compound  space group  system  theory  remark  result  measured
InAl2P3  P3m1  at 6 GPa  PBE  -  change in volume -6.751 %  -
Na4Cr4PAs3  Pmm2  -  SCAN  -  calculated band gap 0.0 eV  -
β-Si3N4  -  under uniaxial strain of +1.6% in the [0001] direction  MACE-MPA-0 (machine-learned potential)  -  volume 11 Å³/atom  unstrained Si3N4 (P63/m): volume = 10.39 Å³/atom (200 K, diffraction)
trigonal Te  P3121  +1% biaxial strain in the (0001) plane  PBE+D3(BJ)  -  volume 32 Å³/atom  unstrained Te (P3121): volume = 34.00 Å³/atom (diffraction)
Mn6FeNi  Pm-3, cubic  -  SevenNet-l3i5 (machine-learned potential)  -  longitudinal speed of sound in a polycrystal 6.340 km/s; transverse speed of sound in a polycrystal 3.222 km/s; elastic Debye temperature 479.1 K  -
cubic Mg2Sn  -  -  SevenNet-0 (machine-learned potential)  -  longitudinal speed of sound in a polycrystal 4.037 km/s; transverse speed of sound in a polycrystal 2.071 km/s; elastic Debye temperature 232.0 K  Debye temperature = 340 K (from elastic constants, from measured elastic constants)
MoSi2-type Au2Al  -  -  r2SCAN  -  density of states within about 0.2 eV of the Fermi level 0.221 states/eV per atom; mean Fermi velocity 12.33 10⁵ m/s  -
Ba2H3NO6  P-62m, hexagonal  under uniaxial strain of +2% in the [0001] direction  PBEsol  -  hole mass (harmonic mean over directions) 1.329 m_e; energy relative to the unstrained cell 1.005 meV/atom; uniaxial stress, positive in tension 1.534 GPa  -
LaAgTi2O6  P4/mmm, tetragonal  under biaxial strain of +2.4% in the (001) plane  PBEsol  -  mean electron effective mass 0.64 m_e  -
YCu2PS2  I4/mmm, tetragonal  -  MACE-MPA-0 (machine-learned potential)  -  volume 21 Å³/atom  -
wurtzite GaBi  -  under an applied pressure of 2 GPa  PBEsol  -  density of states within about 0.2 eV of the Fermi level 0.061 states/eV per atom  -
Cd2SeTe  P3m1  -  PET-OMat-S (machine-learned potential)  without LO-TO splitting  highest zone-center phonon frequency 162 cm-1  -